First-principles data

With AM05, we obtain for Ag substituting for Au (2-fold site) in Au2P3 [C2/m] (1 in 12) a calculated energy separation between the highest filled and lowest empty states of 0.000 eV.
Calculations on Ag$_3$Cu$_2$In [P-6m2] with r²SCAN yield a DOS near E$_F$ (about ±0.4 eV) of 0.275 states/eV per atom.
Calculations on a (110) slab of FeNiP$_4$ [P2/m] (10.0 Å film) with LDA (remark: doubtful) yield a DOS near E$_F$ (about ±0.2 eV) of 0.268 states/eV per atom.
Calculations on the (001) surface of Cs2O [Pnnm] (6.3 Å film) with PBEsol+D3 yield a surface energy per unit area of 0.53 J/m2.
With r²SCAN, we obtain for ThPtPb [P-62m] a DOS near E$_F$ (about ±0.4 eV) of 0.592 states/eV per atom.
With PBE, we obtain for the (11-20) surface of NbSiC2 [P63mc] (6.4 Å film) an ionization potential of 4.13 eV.
Calculations on LuIn$_3$ [Pm-3m] with PBEsol yield a mean atomic volume of 23.2 Å3/atom. In experiments on it, the volume is 23.59 Å³/atom (diffraction).
With PET-MAD-S 1.6 (machine-learned potential), we obtain for Hg$_5$SSe$_2$Te$_2$ [R3m] a mean atomic volume of 31.3 Å3/atom.
With PBEsol, we obtain for the (100) surface of BaCdSbF [P4/nmm] (9.1 Å film) a surface energy per unit area of 0.56 J/m2.
With AM05, we obtain for TiHfCN [I-4m2] a DOS near E$_F$ (about ±0.4 eV) of 0.280 states/eV per atom.
Calculations on a neutral Ta vacancy defect in TaVN [P4/nmm] (24-atom cell, from the pure elements) with LDA (remark: doubtful: it includes the strain energy of another functional's geometry) yield an E$_{form}$ of 3.64 eV.
With HSE06@PBE, we obtain for a (0001) slab of alpha-quartz GeO$_2$ [P3$_2$21] (7.6 Å film) a calculated band gap E$_g$ of 4.42 eV. When bulk GeO2 (hexagonal, quartz type, P3121) is measured, the band gap is 6.6 eV.
Calculations on RuNiGe$_2$ [Pmn2$_1$] with PET-OMat-S (machine-learned potential) yield a K$_0$ of 156 GPa.
With PBE, we obtain for the (11-20) surface of Cd3S2Te [P-3m1] (8.0 Å film) a calculated band gap E$_g$ of 0.36 eV.
With SevenNet-l3i5 (machine-learned potential), we obtain for InGaBi$_2$ [P4$_2$/nmc] a stiffness matrix element C44 of 2.46 GPa, a Hill-averaged Poisson ratio of 0.446, an isotropic aggregate V$_P$ of 1.964 km s⁻¹, a transverse sound velocity v$_t$ of the polycrystalline aggregate of 0.616 km s⁻¹ and a Θ$_D$ (elastic) of 67.02 K.
With PBEsol, we obtain for a (11-20) slab of LiVOS [R3m] (7.4 Å film) (remark: doubtful: the cells may differ in a second way, such as a distortion that only some of them made, so their differences needn't come from the stated change) a surface energy per unit area of 0.47 J/m2.